First-principles data

crystal & symmetry & case & theory & result & experiment \\
\hline
HgMnTe2 & P-4m2 & - & PBE & lattice constant a 4.578 Å; c-axis length 6.390 Å & - \\
ThCr2Si2-type As2BaRh2 & - & Cs substitutional on Ba (Cs_Ba), 1 in 5 & r2SCAN & lattice constant a 4.047 Å; c-axis length 13.32 Å; mean distance between the dopant and its 20 nearest neighbours 3.751 Å; relative change in volume per atom 1.858 % & - \\
ReSTe & F-43m & As substitutional on S (As_S), 12.5% As & PBEsol & lattice constant a 10.04 Å; mean distance between the dopant and its 3 nearest neighbours 2.482 Å; relative change in volume per atom 0.019 % & - \\
half-Heusler NiSiTi & - & - & PBE & lattice constant a 5.575 Å; mass per unit volume 5.162 g/cm^3; average distance from each atom to its closest neighbor 2.414 Å; mean bond length at the Ni site for 8-fold coordination 2.414 Å & - \\
CdTe2Zn & P3m1 & P substitutional on Te (P_Te) (next to 3 Cd and 1 Zn), 1 in 18 & PBEsol & lattice constant a 4.384 Å; c-axis length 7.298 Å; mean distance between the dopant and its 4 nearest neighbours 2.438 Å; relative change in volume per atom -2.040 % & - \\
AgBr6Cs2Sb double perovskite & - & S substitutional on Br (S_Br), 1 in 18 & PBEsol & lattice constant a 10.99 Å; mean distance between the dopant and its 2 nearest neighbours 2.431 Å; relative change in volume per atom -2.320 % & - \\
PbSnTe2 & R-3m & I substitutional on Te (I_Te), 1 in 14 & PBEsol & lattice constant a 4.559 Å; c-axis length 21.71 Å; mean distance between the dopant and its 6 nearest neighbours 3.352 Å; relative change in volume per atom 0.917 % & - \\
Mo7N8Ti & P3m1 & F substitutional on N (F_N) (site 2 of 4), 1 in 16 & r2SCAN & lattice constant a 5.763 Å; c-axis length 5.643 Å; mean distance between the dopant and its 6 nearest neighbours 2.373 Å; relative change in volume per atom 1.644 % & - \\
AsFSr2 & P4/mmm & under -3% of biaxial strain in the (001) plane (on the ordered crystal's own axes) & PBEsol & lattice constant a 4.848 Å; c-axis length 4.106 Å & - \\
S2Ta & - & free-standing 2D crystal, under +4% of biaxial strain in its plane & PBE & lattice constant a 3.475 Å; thickness d from the bottommost to the topmost atom 3.045 Å & - \\
TiW2 & Cmmm & - & PBE & lattice constant a 3.172 Å; lattice constant b 13.47 Å; c-axis length 4.523 Å & - \\
eta-N3Ta2 & - & - & PBEsol & lattice constant a 8.170 Å; lattice constant b 2.976 Å; c-axis length 8.095 Å; mass per unit volume 13.63 g/cm^3; average distance from each atom to its closest neighbor 2.118 Å; minimum nearest-neighbour distance 2.085 Å & a = 8.18, b = 2.968, c = 8.147 Å (powder X-ray diffraction, on the paper's own axes) \\
AgAl2Ni & R3m & - & PBE & lattice constant a 2.853 Å; c-axis length 25.66 Å; mass per unit volume 6.073 g/cm^3; average distance from each atom to its closest neighbor 2.598 Å; minimum nearest-neighbour distance 2.424 Å & - \\
Ge3F8 & P21/c & - & r²SCAN+rVV10 & lattice constant a 4.824 Å; lattice constant b 5.026 Å; c-axis length 12.55 Å; lattice parameter β (conventional cell) 111.7 deg & a = 4.979 Å (single crystal, 100 K, single-crystal X-ray diffraction, on the paper's own axes) \\
LiPt2S3 & R-3m & Co substitutional on Pt (Co_Pt) (4-fold site), 12.5% Co & PBEsol & lattice constant a 6.973 Å; c-axis length 15.73 Å; mean distance between the dopant and its 4 nearest neighbours 2.198 Å; relative change in volume per atom -1.132 % & - \\
ST12 Ge & - & - & PBE & lattice constant a 6.019 Å; c-axis length 7.103 Å & a = 5.933, c = 6.98 Å (ST12 tetragonal (Ge-III), powder XRD) \\
BiCl6Li & R-3 & - & PBEsol & lattice constant a 6.298 Å; c-axis length 17.14 Å & - \\
AlAs8Ga7 & Pm & Ge substitutional on As (Ge_As) (site 1 of 6), 1 in 16 & r2SCAN & lattice constant a 6.611 Å; lattice constant b 7.963 Å; c-axis length 6.927 Å; mean distance between the dopant and its 4 nearest neighbours 2.421 Å; relative change in volume per atom 0.107 % & - \\
Cd2MgS4Zn & Pm & Cl substitutional on S (Cl_S) (next to 3 Cd and 1 Zn), 25% Cl & r2SCAN & lattice constant a 7.240 Å; lattice constant b 3.927 Å; c-axis length 6.655 Å; mean distance between the dopant and its 4 nearest neighbours 2.691 Å; relative change in volume per atom 1.885 % & - \\
C2Y & Immm & Ti substitutional on Y (Ti_Y), under +1% of biaxial strain in the (100) plane, 1 in 8 & PBE & lattice constant a 3.580 Å; lattice constant b 3.714 Å; c-axis length 6.253 Å; mean distance between the dopant and its 10 nearest neighbours 2.516 Å; relative change in volume per atom -2.059 % & - \\
NaS2 & I-42d & Se substituting for S (4-fold site), 1 in 16 & PBE & lattice constant a 9.728 Å; c-axis length 11.99 Å; mean distance between the dopant and the closest atom 2.277 Å; relative change in volume per atom 1.231 % & - \\
BaLiP & P31m & - & PBEsol & lattice constant a 7.553 Å; c-axis length 4.522 Å & - \\
Si2N2O & Cmc21 & - & LDA & lattice constant a 8.859 Å; lattice constant b 5.482 Å; c-axis length 4.833 Å; mass per unit volume 2.835 g/cm^3; average distance from each atom to its closest neighbor 1.657 Å; mean bond length at the Si site for 4-fold coordination 1.693 Å & a = 8.843, b = 5.473, c = 4.835 Å (on the paper's own axes), density 2.84 g/cm³ (sinoite, calculated density) \\
C4NbTi3 & R-3m & - & LDA & lattice constant a 3.052 Å; c-axis length 29.79 Å & - \\